When AuAsS in Pnma, no. 62 is calculated with r²SCAN, the mean atomic volume is 23 Å³/atom. When B3PAsSb in Imm2, no. 44 (6 GPa) is calculated with PBEsol, the mean atomic volume is 14 Å³/atom. When Al5N3O3 in Pmm2 is calculated with SCAN, the mean atomic volume is 11 Å³/atom. We ran PET-OMAD-S (machine-learned potential) on K2Cd2SSe2 in C2/m, no. 12 and found that its mean atomic volume is 29 Å³/atom. When Y4MnFeZn2C2 in I4/mmm, no. 139 is calculated with HSEsol (remark: doubtful), the mean atomic volume is 19 Å³/atom. When Cs3K2AuSb2 in R-3m, no. 166 is calculated with PBEsol, the mean atomic volume is 40 Å³/atom. When potassium peroxide in P-6m2, no. 187 is calculated with PBEsol, the mean atomic volume is 18 Å³/atom. When KO (Cmce) is measured, the volume is 19.10 Å³/atom (diffraction). We ran HSE06 on PdNiCuSi in I-4m2, no. 119 and found that its mean atomic volume is 12 Å³/atom. We ran r²SCAN on Cs2MoOBr5 in I4mm, no. 107 ((001) plane strained biaxially by +1.5%) and found that its mean atomic volume is 35 Å³/atom. We ran HISS on Cd4SSe2Te in P2/m, no. 10 and found that its mean atomic volume is 23 Å³/atom. We ran PBEsol on Mo6N in P-31m, no. 162 and found that its mean atomic volume is 14 Å³/atom. We ran SevenNet-l3i5 (machine-learned potential) on Zr4V2C3 in P31m, no. 157 and found that its mean atomic volume is 15 Å³/atom. We ran PBEsol on Li3Tl in Fm-3m (at 4.5 GPa) and found that its mean atomic volume is 16 Å³/atom. Experimentally, Li3Tl (Fm-3m) at ambient pressure has a volume of 18.55 Å³/atom (diffraction). When Zn2WO4 in C2/c, no. 15 is calculated with PBEsol, the mean atomic volume is 13 Å³/atom. When NaTlCaS2 in C2/m is calculated with r²SCAN, the mean atomic volume is 26 Å³/atom. When NaLi2AcP2 in P-3m1, no. 164 ((0001) plane strained biaxially by -3%) is calculated with r²SCAN, the mean atomic volume is 19 Å³/atom.